Calculated properties

| crystal | symmetry | system | functional | remark | result | observed |
|---|---|---|---|---|---|---|
| Mo₄S₆SeTe | Pm | pressure: 4 GPa | HSE06@PBE | - | calculated band gap E_g 0.76 eV | - |
| cristobalite-type BPO₄ | - | constrained to the BAsO₄ lattice | DFT (PBEsol) | - | softest optical mode frequency at q = 0 (negative if unstable) 193.8 cm-1; average high-frequency dielectric constant 2.537; directionally averaged long-wavelength refractive index 1.593; Δn (n_e − n_o) 0.009 | unstrained BPO4 (I-4): size of the birefringence = 0.0052 (at 1014 nm); unstrained BPO4 (high-cristobalite type, I-4): refractive index = 1.597 (at 589 nm, mean index); unstrained BPO4 (tetragonal I-4): electronic permittivity = 2.7 (single crystal, in the basal plane, 300 K, FTIR reflectivity) |
| RuPd₂NiGe₂ | P4̄m2 | biaxial ε_∥ = -0.5%, (001) plane | PET-MAD-S 1.6 (machine-learned potential) | - | strain energy E_s 0.502 meV atom⁻¹; half-trace of the in-plane stress tensor (compression negative) -1.116 GPa | - |
| MgSiN₂ | R3m | biaxially strained by +3% in the (0001) plane, cell otherwise fixed | DFT (PBE) | - | mean nearest-neighbour distance 1.820 angstrom; smallest first-neighbour distance of silicon 1.656 angstrom; distance from silicon to the furthest atom in its first coordination sphere 1.656 angstrom | - |
| ScNbSe₄ | P6̄m2 | - | TPSS | - | DOS near E_F (about ±0.2 eV) 1.017 states/eV per atom | - |
| MgZnCr₃O₈ | P6₃mc | - | PBE+U | - | formation energy per atom -2.15 eV atom⁻¹ | - |
| FeCoC₂O₆ | R3̄ | biaxially strained by -2.4% in the (0001) plane, cell otherwise fixed | DFT-LDA | doubtful | DOS near E_F (about ±0.2 eV) 0.943 states/eV per atom; spin polarization near the Fermi level -22.02 %; strain energy E_s 17.59 meV atom⁻¹ | - |
| anatase-type SnO₂ | - | -1% uniaxial strain parallel to [110] | DFT (PBEsol) | - | mean transverse strain ε_trans 0.401 % | - |
| Hf3Ti2Si3 | P63/mcm | - | DFT (PBEsol) | - | DOS near E_F (about ±0.4 eV) 0.543 states/eV per atom | - |
| MgZnO2 | R-3m | +1.2% shear strain between [11-20] and [1-100] | DFT (PBE) | - | hole effective mass m_h* harmonically averaged over directions 1.244 mₑ; strain energy E_s 0.415 meV atom⁻¹; shear stress σ_s 1.128 GPa | - |
| ThBi2 | P4/nmm | at 2 GPa | PET-OMat-S (machine-learned potential) | - | average volume per atom 31.6 Å^3/atom | ThBi2 (P4/nmm) at ambient pressure: volume = 31.27 Å³/atom (diffraction) |
| β-Li₃Sb | - | biaxial ε_∥ = -2.4%, (111) plane | DFT (PBEsol) | - | hole effective mass m_h* harmonically averaged over directions 0.286 mₑ; strain energy E_s 7.105 meV atom⁻¹; half-trace of the in-plane stress tensor (compression negative) -2.751 GPa | - |
| SnGe₄SeTe₄ | R3m | biaxial ε_∥ = +2.4%, (0001) plane | rVV10 | - | unit-cell edge length c 54.11 angstrom; mass density 5.533 g/cm3; mean nearest-neighbour distance 2.913 angstrom; smallest first-neighbour distance of selenium 2.900 angstrom; distance from selenium to the furthest atom in its first coordination sphere 3.218 angstrom; strain along the (0001) plane normal -2.562 % | - |
| HfW2TaO8 | P2/m | - | DFT (PBEsol) | - | formation energy per atom -2.39 eV atom⁻¹ | - |
| KNaH4N2 | Pm | - | DFT (PBE) | - | electron band mass 0.45 mₑ | - |
| SnSiGe₂ | R3m | biaxially strained by +1% in the (101̄0) plane, cell otherwise fixed | PET-OMat-S (machine-learned potential) | - | strain energy E_s 2.058 meV atom⁻¹; half-trace of the in-plane stress tensor (compression negative) 1.271 GPa | - |